Computed values

AuCuSn$_{2}$ in P-3m1, #164
functional: DFT-PBE
a-axis length: 4.303 Å
length of lattice vector c: 5.347 Å
density: 9.643 g/cm^3
mean nearest-neighbour distance: 2.720 Å
shortest center-to-vertex distance in the Sn coordination polyhedron: 2.766 Å
longest Sn bond length in the first coordination shell: 2.880 Å
observed: a = 4.26, c = 5.269 Å (single crystal, X-ray diffraction)